crystal & symmetry & system & expt. & theory & remark & result \\
\hline
BaCa2Zn2Ga2 & R-3m & neutral Ga vacancy, 28-atom cell, from the pure elements & - & r2SCAN meta-GGA & - & formation energy E_f 1.6 eV \\
GaMnB & Cmmm & - & - & optB88-vdW & doubtful: it includes the strain energy of another functional's geometry & formation energy from the elements -0.3 eV/atom \\
Y2Sn3Sb & I41/amd & neutral Sn vacancy (12-fold site), 24-atom cell, from the pure elements & - & PET-OMAD-S (machine-learned potential) & - & formation energy E_f 1.6 eV \\
Al3Co2Ti3 & P-62m & - & - & GGA-PBEsol & - & electronic density of states near the Fermi level (within about 0.4 eV) 0.628 states/eV per atom \\
In2Hg4AuLiS8 & Pm & - & - & HSE06 hybrid DFT & - & average volume per atom 25 Å³ per atom \\
Zn2HgSSe2 (010) surface & Cm & 8.0 Å film & - & HSE06 hybrid DFT & - & surface energy 0.3 J m-2 \\
CuAg (11-20) surface & R-3m & 4.1 Å film & - & r2SCAN meta-GGA & - & electron work function 4.3 eV \\
Ni4MnGe (100) surface & C2/m & 15.0 Å film & - & r2SCAN meta-GGA & - & electronic density of states near the Fermi level (within about 0.2 eV) 0.712 states/eV per atom; degree of spin polarisation around EF -34.26 %; max. atomic spin moment ms 3.602 Bohr magnetons \\
B4P2AsSb & Pmm2 & Ge dopant on a B site (Ge_B) (next to 2 P and 2 Sb), 1 in 16 & - & HSE06 hybrid DFT & doubtful: it includes the strain energy of another functional's geometry & substitutional energy 2.7 eV \\
Al4NiRh5 (110) surface & P4/mmm & 6.3 Å film & - & r2SCAN meta-GGA & - & surface energy 2.1 J m-2 \\
FeCo3Pd2 & P3m1 & (11-20) surface, 5.2 Å film & - & HSEsol & - & net spin moment 1.6 μ_B/atom \\
Al2Ir3Mn & P-3m1 & Ga dopant on an Al site (Ga_Al), 1 in 12 & - & HSE06 hybrid DFT & doubtful: it includes the strain energy of another functional's geometry & substitutional energy 1.0 eV \\
V5Al3 & I4/mmm & (100) surface, 7.3 Å film & - & HSE06 hybrid DFT & - & electronic density of states near the Fermi level (within about 0.2 eV) 0.529 states/eV per atom \\
infinite-layer CuSrO2 & P4/mmm & - & - & DFT-LDA & - & electronic density of states near the Fermi level (within about 0.4 eV) 0.242 states/eV per atom \\
LaHI2 & - & neutral vacancy on the La sublattice (V_La) in a sheet, 64-atom cell & - & HSE06 hybrid DFT & - & calculated largest gap near EF 1.898 eV; calculated gap between the highest occupied and lowest unoccupied levels 1.508 eV; cell spin magnetic moment 3 Bohr magnetons \\
B1 potassium bromide (001) surface & - & 16.4 Å film & KBr (Fm-3m): ionisation energy = 8.37 eV (photoelectric threshold) & HSE06 hybrid DFT & - & VBM depth below vacuum 6.8 eV \\
FeTaTe2 & P3m1 & 2D sheet, 1 layer & - & TASK & - & net spin moment 0.2 μ_B/atom \\
ErRbO2 (11-20) surface & R-3m & 3.4 Å film & - & GGA-PBEsol & - & CBM depth below vacuum 2.6 eV \\
AlIn2N2As (100) surface & Imm2 & 9.2 Å film & - & rev-vdW-DF2 & - & CBM depth below vacuum 4.8 eV \\
Ba2AuN & R3m & - & - & PBEsol+D3(BJ) & - & average electron effective mass 0.22 m_0 \\
pyrite-type lead dioxide & - & Sc dopant on a Pb site (Sc_Pb), 1 in 8 & - & r2SCAN meta-GGA & - & lattice parameter a 5.341 Å; ⟨dNN⟩ (dopant site, 6-fold coordination) 2.148 Å; change in cell volume per atom -1.409 % \\
GaHg2CsSe4 & - & slab model of the (001) surface, about 9 Å thick (on the ordered crystal's own axes), with Cu for the outermost Hg & - & HSE06 hybrid DFT & doubtful: a missing or small moment may come from starting with too little spin, or none & max. atomic spin moment ms 0.000 Bohr magnetons \\
Hf3Y5N8 & R-3m & neutral vacancy on the Y sublattice (V_Y) (site 1 of 3), 32-atom cell & - & GGA-PBEsol & - & electronic density of states near the Fermi level (within about 0.4 eV) 0.131 states/eV per atom \\
Mn3N2 (manganese(II) nitride) & I4/mmm & - & ordered moment = 3.4 μB (for Mn, 11 K, neutron powder diffraction) & DFT-LDA & not the ground state & electronic density of states near the Fermi level (within about 0.4 eV) 0.913 states/eV per atom; degree of spin polarisation around EF -3.33 %; max. atomic spin moment ms 2.322 Bohr magnetons \\